monoclinic LiMnW2O8 (lithium manganese tungsten oxide) (C2/c) was studied in r2SCAN+U, where its computed minimum direct band gap equals 1.12 eV and its computed Eg^SOC equals 0.86 eV.
Measurements on BaTa2O6 (hexagonal, P6/mmm) find a density of 7.65 g/cm³ (experimental density). Measurements on BaTa2O6 (tetragonal, P4/mbm) find a band gap of 3.8 eV. trigonal barium metatantalate (P-31m) was studied in r2SCAN0, where its computed minimum direct band gap equals 7.28 eV, its D_calc equals 7.08 g/cm³ and its energy above the lowest-energy combination of other phases equals 15 meV per atom.
Within HSE, Li2Cd2O3 (R-3m) is found to have a computed minimum direct band gap of 2.45 eV.
Y2ScN3 (P-3m1) was studied in HSE, where its computed minimum direct band gap equals 1.63 eV, its D_calc equals 5.45 g/cm³ and its energy above the lowest-energy combination of other phases equals 52 meV per atom.
Measurements on CdTe (P63mc) find a band gap of 1.47 eV (film, UV-Vis absorption). hexagonal cadmium(II) telluride was studied in HSE, where its computed minimum direct band gap equals 1.61 eV.
Within HSE06+D3, tetragonal ordered Hg0.75Zn0.25Te (I-42m) is found to have a computed minimum direct band gap of 0.59 eV, a computed Eg^SOC of 0.29 eV, a D_calc of 7.69 g/cm³ and an energy above the lowest-energy combination of other phases of 3 meV per atom.
Within HSE, tetragonal MgBeSe2 (magnesium beryllium selenide) (I-42d) is found to have a computed minimum direct band gap of 3.62 eV and a computed Eg^SOC of 3.49 eV.
triclinic SrWN3 (strontium tungsten nitride) (P1) was studied in r²SCAN, where its computed minimum direct band gap equals 1.55 eV.
tetragonal YIn(AsO4)2 (I-4m2) was studied in B3LYP, where its computed minimum direct band gap equals 4.51 eV, its computed Eg^SOC equals 4.51 eV, its D_calc equals 5.14 g/cm³ and its energy above the lowest-energy combination of other phases equals 42 meV per atom.
Within HSE, orthorhombic BiCuTe2 (bismuth copper telluride) (Pnma) is found to have a computed minimum direct band gap of 1.09 eV and a computed Eg^SOC of 0.41 eV.
Within HSE, tetragonal CuHg2GaSe4 (copper mercury gallium selenide) (I-4) is found to have a computed minimum direct band gap of 0.49 eV and a computed Eg^SOC of 0.39 eV.
Within HSE, tetragonal Ag6SnO4(SO4) (I4_1/amd) is found to have a computed minimum direct band gap of 0.53 eV and a computed Eg^SOC of 0.53 eV.